Calculated properties

| compound | space group | case | method | remark | result | measured |
|---|---|---|---|---|---|---|
| Zn3V2O8 | C2/m | - | r2SCAN+U | - | bulk modulus 141 GPa | Zn3V2O8 (Cmce): bulk modulus = 115 GPa (powder, high-pressure XRD to 15 GPa) |
| chalcopyrite MgSiAs2 | - | - | HSEsol | - | energy of formation -0.4 eV/atom | - |
| Ti3Al2O | P4132, No. 213 | - | derived from first-order quasi-harmonic phonons in HSE06 (with r2SCAN's k-mesh correction) | - | thermoelastic relaxation strength at 300 K by HSE06 12.48 parts per thousand | - |
| TiCr2 | Fd-3m | - | r²SCAN | - | product of λ and the phonons' mean square energy in r2SCAN, with any correction for spin-orbit coupling 221 meV²; logarithmic mean energy of the phonons that couple 28.0 meV | - |
| Li2CuIn | F-43m, No. 216 | (110) surface plane | r²SCAN | - | work function 3.8 eV | - |
| Cs2AgTaS4 | Fddd | - | r2SCAN+rVV10 | - | energy of formation -1.3 eV/atom | - |
| Li2SrSiSe4 | I-42m, No. 121 | - | the Wannier-Mott model (on r2SCAN's masses and permittivity) | by the Wannier-Mott model | theoretical binding energy of the exciton that the optical gap counts 0.14 eV | - |
| farringtonite-type Co3(PO4)2 | - | - | r2SCAN+U | - | net moment 0.0 μB/atom | - |
| Ba6ZrO8 | Fm-3m | (410) surface | r²SCAN | - | surface energy 0.6 J/m2 | - |
| Y2AgAl3 | Cm | - | GGA-PBEsol | - | net moment 0.0 μB/atom | - |
| SrTiN2 | P4/nmm | (001) surface | r2SCAN+rVV10 | - | ionization energy 2.7 eV | - |
| Fe5B2 | C2/c, No. 15 | - | r²SCAN | - | net moment 1.7 μB/atom | - |
| BiIrS | P213 | - | r2SCAN+rVV10 | - | net moment 0.0 μB/atom | - |
| CaPb3Se4 | Cmmm, No. 65 | - | r2SCAN+rVV10 | - | energy of formation -1.1 eV/atom | - |
| Li2Ti3O6 | Fddd, No. 70 | - | GGA-PBEsol | - | volume 9 Å³/atom | - |
| InSb-I | - | - | r2SCAN+rVV10 | - | shear modulus 22 GPa; Young's modulus 58 GPa | shear modulus = 22.1 GPa (isotropic average of measured elastic constants), Young's modulus = 61.9 GPa (zincblende, isotropic polycrystal average) |